Computed values

SevenNet-l3i5 (machine-learned potential) gives NbZn2 (Fd-3m) (remark: without LO-TO splitting) a top zone-centre optical mode of 340 cm-1.

PBE+U predicts that FeLiS₂O₈ (P2₁, #4) has a maximum site-projected spin moment of 4.350 μB. Experimentally, FeLiS2O8 (P21/c) has an ordered moment of 4.33 μB (for Fe, 1.85 K, neutron powder diffraction).

PET-OMAD-S (machine-learned potential) predicts that NbN (P6₃mc, #186) (remark: without LO-TO splitting) has a top zone-centre optical mode of 575 cm-1.

TPSS gives NbTaHf₂N₄ (P6̄m2, #187) (P6̄m2 site ordering, fraction of unlike pairs = 20%) a D(E) averaged from about 0.4 eV below to about 0.4 eV above EF of 0.311 states/eV per atom.

PBEsol+D3 gives willemite-II Si₃N₄ (I4̄3d, #220) (remark: doubtful: it includes the strain energy of another functional's geometry) a ΔE relative to P31c of 55.23 meV per atom.

GGA-PBEsol predicts that 3R delafossite YCuO₂ (under +6.75% shear between [0001] and [11̄00]) has an energy relative to the unstrained structure of 2.849 meV per atom and a shear stress τ of 0.893 GPa.

PBE+D3(BJ) gives SnCoH₃ (Cmcm, #63) a maximum first-shell bond length around hydrogen of 1.624 Å.

PET-OMat-S (machine-learned potential) predicts that Ga5AlPAs5 (Pm) (remark: without LO-TO splitting) has a top zone-centre optical mode of 391 cm-1.

PET-OMat-S+D3(BJ) (machine-learned potential) predicts that Sn3Ge3N8 (R3) has a G_VRH of 52.70 GPa, a Young's modulus (Voigt–Reuss–Hill average) of 137.9 GPa, a second-order elastic constant C11 of 201.2 GPa, a second-order elastic constant C12 of 74.02 GPa, a second-order elastic constant C13 of 67.92 GPa and a second-order elastic constant C33 of 265.4 GPa.

AM05+SOC predicts that tetragonal YC₂ (I4/mmm, #139) has a D(E) averaged from about 0.2 eV below to about 0.2 eV above EF of 0.253 states/eV per atom and a mean carrier speed at the Fermi energy of 9.479 10⁵ m/s.

r²SCAN predicts that CsCl-type AlRu (uniaxial strain ∥ [111]: +2%) has a calculated electronic band gap of 0.0 eV. When unstrained AlRu (Pm-3m) is measured, the band gap is 0 eV (metallic, no gap).

GGA-PBEsol gives ReMnCa₃Se₇ (I4mm, #107) a V/N of 24 A^3/atom.